Calculated properties

SnPdAg2 [Pm], uniaxial strain ε = -0.8% along [100] / MACE-MPA-0 (machine-learned potential) / volume 18.3 Å³ per atom
IrNi [Pm-3m], 1.5 GPa / PBEsol / volume 12.2 Å³ per atom
NbTaLi2O6 [R3], -1.5% biaxial strain parallel to (0001) / SevenNet-l3i5 (machine-learned potential) / volume 11.4 Å³ per atom
Ga3AlSb4 [Pc] / LDA / volume 28.0 Å³ per atom
WRuO5 [Amm2], +0.75% biaxial strain parallel to (100) / PBEsol / volume 12.9 Å³ per atom
VNa8O6 [P1] / PBE+U / volume 15.1 Å³ per atom
MnP-type nickel germanide / PBE / volume 13.7 Å³ per atom [experiment: volume = 13.40 Å³/atom (diffraction)]
CuFeOTe [P3m1] / CHGNet 0.3.0 (machine-learned potential) (remark: not the ground state) / volume 18.5 Å³ per atom
Zn4ZrSb2As2 [P4/mmm] / MACE-MPA-0 (machine-learned potential) / volume 22.8 Å³ per atom
Ni5Ge3 [C2/c], -3% biaxial strain in the (100) plane / PBE / volume 12.3 Å³ per atom
MoW2S9 [Cmmm] / PET-OMAD-S (machine-learned potential) / volume 27.0 Å³ per atom
Sr2OCl2 [Cmmm], 1.5 GPa / PET-OMAD-S (machine-learned potential) / volume 22.4 Å³ per atom
CuMgCaO3 [Imm2], 4 GPa / PBEsol / volume 10.8 Å³ per atom
KCoF3 (potassium cobalt fluoride) [P4/mmm], 1.5 GPa / PBEsol / volume 12.9 Å³ per atom [experiment: KCoF3 (Pm-3m) at ambient pressure: volume = 13.49 Å³/atom (diffraction)]
Gd2CuO4 (gadolinium cuprate) [I4/mmm], +3% biaxial strain parallel to (001) / r²SCAN / volume 13.4 Å³ per atom [experiment: unstrained Gd2CuO4 (I4/mmm): volume = 12.75 Å³/atom (diffraction)]
MgCdCl4 [I-4] / PBEsol / volume 29.2 Å³ per atom